Calculated properties

Within HSE, tetragonal Al₂₁LiTe₄₀Zn₈ (P4̄, #81) is found to have a formation energy of -0.61 eV per atom.
Within r²SCAN, triclinic NaNbO₃ (P1̄, #2) is found to have a bulk modulus of 32 GPa. In the lab, NaNbO3 (Pbcm) shows a bulk modulus of 157.5 GPa (298 K).
monoclinic C₆ScZr₅ (C2/m, #12) was studied in r²SCAN, where its shear modulus equals 153 GPa and its Young's modulus equals 371 GPa.
tetragonal PaSeSi (P4/nmm, #129) was studied in r²SCAN, where its density equals 8.66 g/cm³, its energy above competing phases equals 56 meV/atom, its cohesive energy equals 5.58 eV/atom and its states at Fermi level equals 0.84 per eV per atom.
Within r²SCAN, LaPd2 (P4/nmm) is found to have a volume of 21.7 Å³ per atom.
Within r2SCAN+rVV10, trigonal C₁₂Ga₂Li₅ (P3̄m1, #164) is found to have a shear modulus of 70 GPa and a Young's modulus of 173 GPa.
Within r2SCAN+rVV10, orthorhombic H₂Na₂TeZn (Imm2, #44) is found to have a calculated least direct gap of 3.15 eV.
SmRu2Si2 (P21/m) was studied in r²SCAN, where its density equals 8.11 g/cm³ and its states at Fermi level equals 0.547 per eV per atom.
Within r2SCAN+rVV10, orthorhombic CuGaSTe (I2₁2₁2₁, #24) is found to have a binding energy of a hydrogen-like donor of 11.7 meV, an orbital radius of a hydrogen-like donor of 50.6 Å and a static permittivity that screens a point charge of 12.2.
Within HSE, tetragonal La₂MoO₆ (I4̄2m, #121) is found to have a net magnetic moment of 0.00 μB per atom.
Within r2SCAN+rVV10, tetragonal Si (P4₁2₁2, #92) is found to have a density of 2.27 g/cm³ and a cohesive energy of 4.76 eV/atom. Experiment gives Si (diamond, Fd-3m) a cohesive energy of 108.9 kcal/mol (atomization energy). Experiment gives Si (phase not stated) a density of 2.33 g/cm³ (77 K).
hexagonal Be₃SiW₂ (P6₃/mmc, #194) was studied in r²SCAN, where its formation energy equals -0.29 eV per atom.
Within HSE06+D3, Mg3RuI8 (R-3m) is found to have a volume of 30.9 Å³ per atom.
trigonal Ag₃FPt₂ (P3̄m1, #164) was studied in r²SCAN, where its volume equals 15.0 Å³ per atom.
The (100) surface of Tb2CdS4 (Fd-3m) (another cut) was studied in r²SCAN (remark: may be polar), where its surface energy equals 0.77 J/m².
trigonal ordered PdIn₀.₇₅Ga₀.₂₅ (P3₁, #144) was studied in r²SCAN, where its density equals 10.16 g/cm³, its energy above competing phases equals 20 meV/atom, its cohesive energy equals 3.87 eV/atom and its states at Fermi level equals 0.31 per eV per atom.
Within r²SCAN, Sr2CeOsO6 (P21/c) is found to have a bulk modulus of 147 GPa.
Within r2SCAN+rVV10, the (118) surface of Pd4Au3Bi (I4/mmm) is found to have a work function of 4.93 eV.
Within r²SCAN, rhombohedral Au₃CoSb₈ (R3̄, #148) is found to have a density of 9.44 g/cm³, an energy above competing phases of 18 meV/atom, a cohesive energy of 3.01 eV/atom and a states at Fermi level of 0.47 per eV per atom.
hexagonal ScTe₃V₂ (P6₃22, #182) was studied in r2SCAN+rVV10, where its net magnetic moment equals 0.34 μB per atom.
Within r2SCAN+rVV10, MgZnO2 (Pmc21) is found to have a density of 4.31 g/cm³, an energy above competing phases of 63 meV/atom and a cohesive energy of 4.57 eV/atom.
Within r²SCAN, a (114)-oriented surface of orthorhombic IrO₁₆Ru₇ (Immm, #71) is found to have a work function of 5.32 eV.
Within r2SCAN+rVV10, beta-Be₃N₂ is found to have a calculated band gap of 3.98 eV. As measured, Be3N2 (Ia-3) has a band gap of 3.8 eV (film, ellipsometry).
Be2SnSiP4 (Pmn21) was studied in r2SCAN+rVV10, where its shear modulus equals 63 GPa and its Young's modulus equals 154 GPa.